{"compound": "B2 ClCs", "observed": "volume = 35.04 Å³/atom (diffraction)", "method": "DFT-PBE", "cell volume per atom [Å^3/atom]": 37.8}
{"compound": "GdYBr6", "space_group": "C2", "method": "PBE+D3(BJ)", "cell volume per atom [Å^3/atom]": 34.8}
{"compound": "Al2PSb", "space_group": "P3m1", "method": "MACE-MPA-0+D3(BJ) (machine-learned potential)", "cell volume per atom [Å^3/atom]": 24.1}
{"compound": "CrFe", "space_group": "Pm-3m", "method": "PET-OMat-S (machine-learned potential)", "cell volume per atom [Å^3/atom]": 11.3}
{"compound": "silver gold cadmium antimonide AgAu3Cd4Sb4", "space_group": "P-43m, No. 215", "method": "DFT-PBE", "cell volume per atom [Å^3/atom]": 24.8}
{"compound": "R8 Si", "space_group": "R-3, No. 148", "observed": "Si (Fd-3m): volume = 20.02 Å³/atom (298 K, diffraction)", "method": "PET-OMAD-S (machine-learned potential)", "cell volume per atom [Å^3/atom]": 17.6}
{"compound": "BaFe2PAs", "space_group": "I4mm", "method": "DFT-PBEsol", "cell volume per atom [Å^3/atom]": 18.0}
{"compound": "AgCl6Rb2Sb", "space_group": "Fm-3m, No. 225", "method": "DFT-PBEsol", "cell volume per atom [Å^3/atom]": 29.0}
{"compound": "AsIn4N2P", "space_group": "P-42m, No. 111", "method": "r2SCAN+rVV10", "cell volume per atom [Å^3/atom]": 20.6}
{"compound": "ZrNb2Mo3C6", "space_group": "P2/m", "method": "DFT-PBEsol", "cell volume per atom [Å^3/atom]": 10.8}
{"compound": "ε-Cu3Sn", "space_group": "Pmmn, No. 59", "observed": "volume = 14.05 Å³/atom (diffraction)", "method": "PET-OMAD-S (machine-learned potential)", "cell volume per atom [Å^3/atom]": 13.8}
{"compound": "gallium aluminum arsenide GaAl2As3", "space_group": "Imm2, No. 44", "method": "DFT-PBEsol", "cell volume per atom [Å^3/atom]": 23.0}
{"compound": "Sb2SeSn2Te4", "space_group": "Cm, No. 8", "method": "DFT-r2SCAN", "cell volume per atom [Å^3/atom]": 33.4}
{"compound": "AsSb", "space_group": "R3m, No. 160", "observed": "AsSb (R-3m): volume = 25.35 Å³/atom (diffraction)", "method": "SCAN", "cell volume per atom [Å^3/atom]": 25.5}
{"compound": "cubic Cs3Sb", "method": "PET-OMAD-S+D3(BJ) (machine-learned potential)", "cell volume per atom [Å^3/atom]": 41.9}
{"compound": "Al3GaP2As2", "space_group": "Pm", "method": "DFT (LDA)", "cell volume per atom [Å^3/atom]": 21.2}